Computed values

Compound, Symmetry, experiment, Theory, Mean atomic volume [Å^3/atom]
monoclinic BaHfWN4, P21/m, -, DFT (r2SCAN), 17
monoclinic Y3ScAl2N6, C2/m, -, MACE-MPA-0 (machine-learned potential), 13
rhombohedral CoNi2Al4, R-3m, -, DFT-PBEsol, 13
monoclinic Ni3Si4, C2/m, -, DFT-PBEsol, 12
Ir4PtAl5, P4/mmm, -, DFT (r2SCAN), 14
cubic TiPdZnAl, F-43m, -, r2SCAN+SOC, 15
tetragonal AcOCl, P4/nmm, volume 21.31 Å³/atom (diffraction), DFT (r2SCAN), 22
rhombohedral K4ZnAsP, R3m, -, DFT-PBEsol, 34